Calculated properties

When CuAu-ordered Ga2AsP is calculated with HSE06@PBE, the calculated band gap is 1.57 eV. In the lab, Ga2AsP (alloy, F-43m) shows a band gap of 2.0 eV (300 K).

When GeSiO4(110) [I41md, no. 109] (thickness t = 4.3 Å) is calculated with HSE06@PBE, the calculated band gap is 5.00 eV.

When BaCP2(10-10) [R-3m, no. 166] (thickness t = 9.0 Å) is calculated with GGA-PBE, the calculated band gap is 0.91 eV.

When a sheet of BiAsSeTe2 [R3m] (1 layer) is calculated with HSE06@PBE, the calculated band gap is 1.27 eV.

We ran LDA on tetragonal strontium hafnate [I4/mcm, no. 140] and found that its calculated band gap is 4.01 eV. When SrHfO3 (cubic perovskite, Pm-3m) is measured, the band gap is 6.1 eV.

When the (100) surface of Ti4CN [Cmmm] (3.5 Å film) is calculated with GGA-PBE, the calculated band gap is 0.00 eV.

When Al4BSb5 [Imm2, no. 44] is calculated with LDA, the calculated band gap is 0.39 eV.

When orthorhombic germanium monosulfide is calculated with HSE06@PBE, the calculated band gap is 1.67 eV. As measured, it has a band gap of 1.65 eV.

We ran GGA-PBEsol on MgZn5O6 [P31m] and found that its calculated band gap is 1.13 eV.

When zirconium titanate [Pmma, no. 51] is calculated with r2SCAN+D3(BJ), the calculated band gap is 2.45 eV. When ZrTiO4 (alloy, Pbcn) is measured, the band gap is 3.65 eV (diffuse reflectance at room temperature).

When a sheet of AlInGa10Te10Se2 is calculated with r²SCAN, the calculated band gap is 1.64 eV.

We ran GGA-PBEsol on LiAlO2 [P41212] and found that its calculated band gap is 4.63 eV.